SevenNet-0+D3(BJ) (machine-learned potential) gives MgSnO3 (space group P21/m) (on the lattice of MgGeO3) a lowest Γ-point phonon frequency excluding acoustic modes (imaginary reported as negative) of 19.36 cm⁻¹.
r2SCAN+D3(BJ)-ATM gives LiNbO3-type zinc metagermanate (space group R3c, No. 161) a static dielectric constant κ of 18.
hybrid DFT (HSE06) predicts that WPt<sub>2</sub>S<sub>6</sub> (space group C2/m, No. 12) has a calculated VBM–CBM gap of 0.0 eV.
hybrid DFT (HSE06) gives Sr<sub>3</sub>Al<sub>2</sub>As<sub>4</sub> (space group C2/c, No. 15) (+1.5% biaxial strain in the (100) plane, other dimensions held) a calculated VBM–CBM gap of 1.8 eV.
HISS+SOC gives Ba<sub>5</sub>Bi<sub>2</sub>O<sub>2</sub> (space group P4/mmm, No. 123) a calculated VBM–CBM gap of 0.3 eV.
PBE0 predicts that VInF3 (space group Pm-3m) (-3% biaxial strain in the (111) plane) has a volume per atom of 15 A^3/atom.
MACE-MPA-0+D3(BJ) (machine-learned potential) predicts that w-boron nitride (space group P6<sub>3</sub>mc, No. 186) (+1.12% shear strain between [1-100] and [11-20]) has a lowest Γ-point phonon frequency excluding acoustic modes (imaginary reported as negative) of 485.6 cm⁻¹.
TM predicts that InAuZrCl<sub>6</sub> (space group P3m1, No. 156) has a directional harmonic mean hole mass ⟨1/m<sub>h</sub>*⟩⁻¹ of 0.963 mₑ.
In the lab, unstrained Nb3Si (Pm-3n) shows a band gap of 0 eV (a metal, no gap). hybrid DFT (HSE06) predicts that A15 Nb<sub>3</sub>Si (space group Pm-3n, No. 223) (+3% biaxial strain in the (001) plane, other dimensions held) has a calculated VBM–CBM gap of 0.0 eV.
DFT (r2SCAN) predicts that KCdBiCl<sub>6</sub> (space group P312, No. 149) has an electron band mass of 1.16 mₑ.
DFT (r2SCAN) predicts that VNbC (space group R3m, No. 160) has a mean density of states in a window of roughly ±0.2 eV centred on E<sub>F</sub> of 0.801 states/eV per atom, a Fermi velocity averaged over the Fermi surface of 2.700 10⁵ m/s, a direction-averaged Drude plasma frequency of 3.601 eV, a free-carrier plasma energy in the ab plane of 3.468 eV, a Drude plasma frequency for light polarized along c of 3.852 eV and a ⟨ρλ⟩ (orientational average) of 11.27 10⁻¹⁶ Ω m².
DFT (PBEsol) predicts that Cs<sub>3</sub>RbSe<sub>2</sub> (space group P-4m2, No. 115) has a volume per atom of 46 A^3/atom.
Experimentally, YSi2 (phase not stated) has a band gap of 0 eV (metallic, no gap). AM05 predicts that AlB2-type yttrium disilicide has a calculated VBM–CBM gap of 0.0 eV.
r2SCAN+SOC predicts that Sn4S3Se (space group Pmmm) has an enthalpy of formation of -0.4 eV per atom.
hybrid DFT (HSE06) predicts that Zr<sub>6</sub>Al<sub>2</sub>GaC<sub>3</sub> (space group C2/m, No. 12) has a volume per atom of 17 A^3/atom.
DFT (PBEsol) gives ZnZr2Ti (space group P4/mmm) (remark: doubtful: it relaxed to a cell whose proportions differ from the given one's by over 8%) a ⟨ρλ⟩ (orientational average) of 10.76 10⁻¹⁶ Ω m², a resistivity–mean free path product in the basal plane of 8.911 10⁻¹⁶ Ω m², a (ρλ)_c of 18.38 10⁻¹⁶ Ω m², a Poisson's ratio ν<sub>H</sub> in the Hill approximation of 0.347, a longitudinal wave velocity of the polycrystalline aggregate of 4.901 km s⁻¹ and an isotropic aggregate V<sub>S</sub> of 2.372 km s⁻¹.